formula  space group  system  measured  functional  remark  result
Mo2P  P-62m  -  -  r2SCAN  -  density 8.68 g cm⁻³; E_compound − E_competing phases 166 meV atom⁻¹; electronic DOS g(E_F) 0.72 per eV per atom
orthorhombic Zn3Cs2Se4  Ibam, orthorhombic  -  -  HSE06  -  theoretical minimum direct energy gap 3.21 eV; density 4.87 g cm⁻³; E_compound − E_competing phases -30 meV atom⁻¹
hexagonal Ti2AsS  P-6m2, hexagonal  -  -  r2SCAN  -  formation enthalpy -1.2 eV/atom
orthorhombic Sb2TeSe2  Pnma, orthorhombic  -  -  r2SCAN+D4  -  G-modulus 10 GPa; Young's modulus E 26 GPa
orthorhombic CuRb3O2F2(103) surface  Immm, orthorhombic  -  -  r2SCAN  -  surface energy γ 0.3 J m⁻²
tetragonal TiGaSbO6  P4_2nm, tetragonal  -  -  r2SCAN+U  -  formation enthalpy -2.4 eV/atom
trigonal Hf18MgLi5N24  P-3m1, trigonal  -  -  r2SCAN, from the optical spectrum  -  Drude plasma energy ħω_p 5.41 eV
Sn9W4Se4S19  P3  -  -  HSE06 with spin-orbit coupling  -  E_g (HSE06+SOC) 0.53 eV; spin splitting at the top of the valence band with the HSE06 hybrid functional 495 meV; HSE06 spin-splitting energy ΔE at the CBM 0.000 meV; CBM k-linear spin-splitting strength (HSE06+SOC) 0.04 eV Å; HSE06 Rashba fraction of the CBM spin texture 0.00 %; valence-band-edge valley splitting calculated with HSE06 495 meV
cubic SrO2  Pa-3, cubic  -  SrO2 (I4/mmm): highest zone-centre phonon = 865 cm⁻¹ (powder, Raman)  HSE06  -  highest zone-centre vibrational wavenumber from HSE06, excluding the LO shift 940 cm^-1; HSE06 I_IR of the most intense line 393 km/mol per formula unit; total IR intensity per unit volume (HSE06) 15.63 km/mol per Å³; HSE06 intensity of the strongest IR band as a share of the total IR intensity 53 %; wavenumber of the most intense infrared band calculated with HSE06 244 cm^-1
monoclinic TiFeBiSrO6(010) surface  Pc, monoclinic  -  -  r2SCAN  -  surface energy γ 1.3 J m⁻²
cubic NiBaO3  Pn-3, cubic  -  -  HSE06  -  theoretical E_gap 2.0 eV
orthorhombic Zr2SrBaSeS5  Pmc2_1, orthorhombic  gap: own, wavelength: 1550, thickness: 500  -  r2SCAN with independent particles and r2SCANh's gap  -  polarization anisotropy of the absorption onset 0.09 eV; linear absorption coefficient at a wavelength of 1550 nm 0.00 per μm; theoretical maximum solar cell efficiency for a film 500 nm thick 21.7 %; ion-clamped dielectric constant within the independent-particle approximation (IPA) 7.76
cubic Lu3SmO6  Ia-3, cubic  -  -  HSE06  4f levels left out  theoretical minimum direct energy gap 5.38 eV
In4Se2S  Pnnm  temperature: 300, bands: hse06, carriers: electrons, doping: 19  -  AMSET without the carriers' screening of phonons (r2SCAN's bands fitted to HSE06's, with spin-orbit coupling)  -  Seebeck coefficient calculated with AMSET at 300 K and an electron concentration of 10¹⁹ cm⁻³ -136 uV/K; peak n-type thermoelectric power factor S²σ at 300 K from AMSET 6.5 μW/(cm K²); n-type PF_max at 300 K (AMSET, best axis) 10.0 μW/(cm K²); AMSET peak σS² along the most favourable axis divided by σS² along the least favourable axis at equal n-type doping and 300 K 2.1; zT_max (n-type, 300 K, assumed κ_lat) 0.15
tetragonal InMgLa6  P4/mmm, tetragonal  -  -  r2SCAN  the magnetic order is undecided  magnetic moment 0.0 μB per atom
monoclinic Sn2Zn2AsP3  C2, monoclinic  -  -  HSE06  -  theoretical E_gap 1.4 eV
LiPdCrO4  P4122  -  -  r2SCAN+U  -  formation enthalpy -1.7 eV/atom
orthorhombic B2O3  Pbcn, orthorhombic  temperature: 300, bands: hse06, carriers: electrons, doping: 19  -  perturbation theory (r2SCAN)  -  high-frequency dielectric constant ε_∞ used in the AMSET calculation 2.9
trigonal Be5Si3  P3m1, trigonal  -  -  PBEsol  -  bulk modulus B_0 76 GPa
orthorhombic Ta2Bi4PbO11Te  Ima2, orthorhombic  -  -  r2SCAN  -  average volume per atom 16 Å^3/atom
ZnSnN2  Pmc21  -  -  r2SCAN+rVV10  -  magnetic moment 0.0 μB per atom
trigonal ZnMg2P2  P3m1, trigonal  -  -  r2SCANh  without LO-TO splitting  highest optical phonon frequency at Γ 364 cm^-1
cubic perovskite BiBaO3(210) surface  -  -  -  r2SCAN+rVV10  -  surface energy γ 0.7 J m⁻²
rhombohedral MgKBr3  R-3, rhombohedral  -  -  r2SCAN+rVV10  -  density 3.24 g cm⁻³; E_compound − E_competing phases 53 meV atom⁻¹; E_coh per atom 3.22 eV/atom